First-principles data

Crystal & Space group & System & experiment & Method & Result \\
\hline
CuSn$_2$ & Pa-3, #205 & - & - & r2SCAN & magnetic moment per atom 0.00 μB/atom \\
Fe$_3$S$_4$Se$_2$ & P2$_1$/c, #14 & temperature: 600, doping: 21 & - & r2SCAN with spin-orbit coupling & inertial (conductivity) effective mass at 10²¹ electrons/cm³ and 600 K 2.18 m0; maximum n-type power factor at 600 K (τ = 10 fs) 60.3 μW/(cm K²); peak thermoelectric power factor (PF) for electrons along the most favorable axis at 600 K with a constant relaxation time of 10 fs 70.8 μW/(cm K²); hole conductivity effective mass at p = 10²¹ cm⁻³ and 600 K 2.78 m0; power factor S²σ at optimal hole doping at 600 K for a relaxation time of 10 fs 33.1 μW/(cm K²); maximum p-type power factor along the best axis at 600 K (τ = 10 fs) 34.9 μW/(cm K²) \\
KMgCl3 & Pm-3m & - & - & HSE06 & calculated energy band gap 5.76 eV \\
Al$_2$BaTe$_4$ & P4/nbm, #125 & - & - & DD-r2SCANH with spin-orbit coupling & calculated energy band gap 2.47 eV \\
bismuth selenide (Bi$_2$Se$_3$) & R-3c, #167 & - & - & r2SCAN & magnetic moment per atom 0.00 μB/atom \\
B2 RhY & - & - & - & r2SCAN & ρ(300 K) 5.9 μΩ·cm \\
LuNiCd5 & Cmcm & - & - & r2SCAN & atomic volume 20.7 Å³ per atom \\
P$_2$Si$_3$ & P2$_1$/m, #11 & - & - & r2SCAN & magnetic moment per atom 0.00 μB/atom \\
AgAlCd$_2$Se$_4$ & I-42m, #121 & - & - & r2SCAN+rVV10 & ρ$_{calc}$ 5.33 g cm⁻³; formation energy with respect to competing phases -1 meV per atom; cohesive energy (E$_{coh}$) 3.27 eV/atom \\
Cs$_3$NaO$_4$Pb & P2$_1$2$_1$2$_1$, #19 & temperature: 300 & - & Boltzmann equation in PET-MAD, on a structure that the potential relaxed and DFT didn't & average fractional linewidth Γ/ω at room temperature from the phonon BTE with an ML potential 8.3 % \\
Rb2TlPb3F9 & P31m & - & - & r2SCAN & calculated energy band gap 4.59 eV \\
YRu & Pm-3m & - & - & r2SCAN+rVV10 & magnetic moment per atom 0.00 μB/atom \\
GaSbO4 & P21212 & - & - & HSE06 & magnetic moment per atom 0.00 μB/atom \\
NiP$_2$Sr & Cmcm, #63 & - & - & r2SCAN+rVV10 & ρ$_{calc}$ 3.61 g cm⁻³; formation energy with respect to competing phases 290 meV per atom; cohesive energy (E$_{coh}$) 4.12 eV/atom; DOS at the Fermi level 0.55 per eV per atom \\
HgIn2S4 & I-4 & - & HgIn2S4 (spinel, Fd-3m): density = 5.815 g/cm³ (X-ray density) & r2SCAN & ρ$_{calc}$ 5.05 g cm⁻³; formation energy with respect to competing phases 40 meV per atom; cohesive energy (E$_{coh}$) 3.04 eV/atom \\
CuF$_6$FeLi$_2$ & P1, #1 & - & - & r2SCAN+U & maximum on-site magnetic moment 3.49 μ_B; saturation magnetisation μ_0M_s 0.00 T; ferromagnetic stabilization energy relative to the lowest competing magnetic order -7 meV per magnetic atom \\
Be$_7$NiRe$_2$V$_2$ & P-3m1, #164 & - & - & r2SCAN & heat of formation -0.39 eV/atom \\
I$_3$NaY & P-6c2, #188 & - & - & r2SCAN+rVV10, from the optical spectrum & free-carrier plasma energy 2.19 eV \\
LiNbRu$_2$ & Fm-3m, #225 & - & - & r2SCAN & magnetic moment per atom 0.00 μB/atom \\
Ca$_2$GeIr$_2$ & Immm, #71 & - & - & r2SCAN+rVV10 & magnetic moment per atom 0.00 μB/atom \\
Na$_3$Sn & Immm, #71 & - & - & r2SCAN & ρ$_{calc}$ 2.83 g cm⁻³; formation energy with respect to competing phases 36 meV per atom; cohesive energy (E$_{coh}$) 1.81 eV/atom; DOS at the Fermi level 0.32 per eV per atom \\
LiCN$_2$H & R3, #146 & - & - & r2SCAN & magnetic moment per atom 0.00 μB/atom \\
beryllium oxide (BeO) & I4/m, #87 & - & BeO (P63mc): volume = 6.90 Å³/atom (diffraction) & r2SCAN & atomic volume 8.0 Å³ per atom \\
CuFeLa$_2$O$_6$ & R-3, #148 & - & - & r2SCAN+U & ρ$_{calc}$ 6.94 g cm⁻³; formation energy with respect to competing phases -3 meV per atom \\